Formula & Symmetry & Case & Theory & Remark & Result & experiment \\
\hline
SnGe$_3$ & P1 & neutral antisite Ge on the Sn sublattice (next to 3 Ge and 1 Sn), 24-atom cell & HSE06 & - & computed energy of the lowest unoccupied state relative to the highest occupied state 0.000 eV & - \\
AlGa2Se2S & - & sheet & PBE0@PBE & - & electron affinity χ 3.18 eV & - \\
CoCuAl$_2$ & P4/mmm & (110) surface plane, 6.1 Å film & LDA & doubtful & largest local magnetic moment (spin contribution) 0.001 μB & - \\
Mg$_2$ZnO$_3$ & P-3m1 & (10-10) surface plane, 5.2 Å film & PBEsol & - & computed lowest direct bandgap 1.326 eV & - \\
zincblende BAs & - & - & PET-OMat-S+D3(BJ) (machine-learned potential) & - & volume 13.6 Å3/atom & volume = 13.63 Å³/atom (diffraction) \\
MgCdSSe & Pmm2 & neutral antisite Mg on the Cd sublattice, 32-atom cell & HSE06 & - & computed largest E$_g$ near the Fermi energy 2.783 eV; computed energy of the lowest unoccupied state relative to the highest occupied state 2.783 eV & - \\
InGa$_3$Al$_2$P$_6$ & P1 & neutral missing Al atom (site 2 of 2), 24-atom cell & PBEsol+D3 & doubtful & total magnetic moment per cell 0.001 μB; largest local magnetic moment (spin contribution) 0.001 μB & - \\
LaScBiAlO$_6$ & R3 & - & PBE & - & crystallographic density D$_x$ 6.397 g/cm³; average nearest-neighbour interatomic distance 2.051 angstrom; lattice constant a 5.773 angstrom; length of lattice vector c 13.92 angstrom; mean La–neighbor distance (6 nearest neighbors) 2.490 angstrom; mean Sc–neighbor distance (6 nearest neighbors) 2.173 angstrom & - \\
B$_3$N$_2$P & Imm2 & - & LDA & - & lattice constant a 2.755 angstrom; b-axis length 8.348 angstrom; length of lattice vector c 3.918 angstrom; crystallographic density D$_x$ 3.370 g/cm³; average nearest-neighbour interatomic distance 1.631 angstrom; minimum nearest-neighbour distance 1.584 angstrom & - \\
ScAl2N3 & P-3m1 & neutral Al-on-Sc antisite, 36-atom cell & r²SCAN0 & - & computed energy of the lowest unoccupied state relative to the highest occupied state 4.417 eV & - \\
GaBAs2 & P3m1 & Te substituting for As (next to 4 B), 25% Te & PBE & - & lattice constant a 3.892 angstrom; length of lattice vector c 12.36 angstrom; average bond length at the dopant site (4 nearest neighbors) 2.324 angstrom; relative change in volume per atom 8.250 % & - \\
Sr$_2$MgB$_2$S$_6$ & C2/m & neutral missing S atom (3-fold site), 33-atom cell, from the pure elements & PBEsol & - & ΔE$_f$ 3.46 eV & - \\
inverse Heusler Mn$_2$RuSi & - & (110) surface plane, 8.1 Å film & r²SCAN & - & DOS within ~0.2 eV of E$_F$ 0.687 states/eV per atom; electron spin polarization in an energy window around E$_F$ -0.23 %; largest local magnetic moment (spin contribution) 3.669 μB & - \\
PbTe & - & (010)-oriented slab, about 8 Å thick, with Se for the outermost Te & WC & - & electron affinity χ 4.36 eV & - \\
TiAg & P4/nmm & neutral C interstitial, 32-atom cell, Ag-rich & r²SCAN & doubtful: it includes the strain energy of another functional's geometry & ΔE$_f$ -0.07 eV & - \\
CuPt-ordered Ga$_2$PAs & R3m & (11-20) surface plane, 8.0 Å film & r²SCAN & - & VBM depth below vacuum 5.27 eV & - \\